DFT results

SeF4 (space group P212121) | PBE+D3(BJ) | theoretical Eg^dir 4.117 eV
LaCuOSe (space group P4/nmm) | GW (G₀W₀@PBE) | theoretical Eg^dir 2.487 eV [observed: band gap 2.8 eV (powder, diffuse reflectance absorption edge)]
Cs2SiF6 (space group Fm-3m), at 10 GPa | HSE06@PBE | theoretical Eg^dir 10.54 eV
GaBNP (space group P-6m2) | HSE03 | theoretical Eg^dir 0.585 eV
orthorhombic K3SbS4, +2% isotropic strain within the (001) plane | GLLB-SC | theoretical Eg^dir 4.264 eV
PbHgSSe (space group R3m), at 1 GPa | GLLB-SC | theoretical Eg^dir 1.317 eV
2H-AgGaO2 (space group P63/mmc) | PBEsol | theoretical Eg^dir 1.839 eV [observed: AgGaO2 (β, cristobalite structure, Pna21): band gap 2.18 eV]
ScAlO3 (space group C2/m), -2% uniaxial strain along [010] | RPBE | theoretical Eg^dir 3.910 eV
ordered In0.75Ga0.25P (space group P-43m) | HSE06@PBE | theoretical Eg^dir 1.606 eV [observed: In0.75Ga0.25P (P63mc): band gap 1.6 eV (nanostructure, 10 K, photoluminescence assigned to band-to-band emission)]
beta-GaS (space group P63/mmc) | HSE06@PBE | theoretical Eg^dir 2.542 eV [observed: smallest direct gap 2.8 eV (298 K, approximate one-photon absorption edge)]
Ba2SnTiO6 (space group P4/mmm) | LDA | theoretical Eg^dir 2.032 eV
zinc blende Si0.5Ge0.5, +1% biaxial strain parallel to (001), zero out-of-plane strain | GW (G₀W₀@LDA) | theoretical Eg^dir 1.980 eV
NaBiO3 (space group R3c) | r2SCAN | theoretical Eg^dir 0.790 eV
wurtzite ZnTe (space group P63mc) | rSCAN | theoretical Eg^dir 1.637 eV [observed: ZnTe (P63mc): band gap 2.3 eV (nanostructure, micro-photoluminescence of single nanowires at room temperature)]
cubic CsPbCl3 (space group Pm-3m) | LDA | theoretical Eg^dir 1.451 eV
K2S (space group Fm-3m) | GW (G₀W₀@PBE) | theoretical Eg^dir 4.497 eV